First-principles data

With DFT (LDA), we obtain for orthorhombic barium indate (Ba2In2O5) (Ima2, #46) (remark: doubtful: it includes the strain energy of another functional's geometry) an E_f of -2.43 eV/atom.
Calculations on cubic LiInAuSn (F-43m, #216) with PET-OMat-S (machine-learned potential) yield an E_f of -0.23 eV/atom.
With MACE-MPA-0 (machine-learned potential), we obtain for orthorhombic MnFeNi (Imm2, #44) an E_f of 0.01 eV/atom.
Calculations on tetragonal Na2MnZnSb2 (P-4m2, #115) with SevenNet-0 (machine-learned potential) yield an E_f of -0.23 eV/atom.
Calculations on tetragonal LaYPt4Ge4 (P4mm, #99) with DFT (r2SCAN) (remark: doubtful: it includes the strain energy of another functional's geometry) yield an E_f of -1.00 eV/atom.
With optB88-vdW, we obtain for rhombohedral MnCo3PbSi3 (R3, #146) (remark: doubtful: it includes the strain energy of another functional's geometry) an E_f of -0.03 eV/atom.
With DFT (PBE), we obtain for tetragonal sodium lanthanum titanate (NaLaTi2O6) (I-42m, #121) (remark: doubtful: it includes the strain energy of another functional's geometry) an E_f of -3.00 eV/atom.
With RPBE, we obtain for TiVSi2 (Cmmm) an E_f of -0.38 eV/atom.
Calculations on CaMnO3 (Pnma) (spins ferromagnetic) with DFT (PBE) yield an E_f of -2.31 eV/atom. As measured, CaMnO3 (Pnma) has a formation enthalpy of -2.566 eV/atom (powder).
With MACE-MPA-0 (machine-learned potential), we obtain for Zn2Sc2AlGaO8 (Pm) an E_f of -2.68 eV/atom.
Calculations on hexagonal ScB2N3 (P63/mcm, #193) with rev-vdW-DF2 yield an E_f of -1.04 eV/atom.
Calculations on CuAu-type NaBi with LDA+SOC (remark: doubtful: it includes the strain energy of another functional's geometry) yield an E_f of -0.35 eV/atom. In experiments on NaBi (P4/mmm), the formation enthalpy is -15.6 kcal/mol (298 K).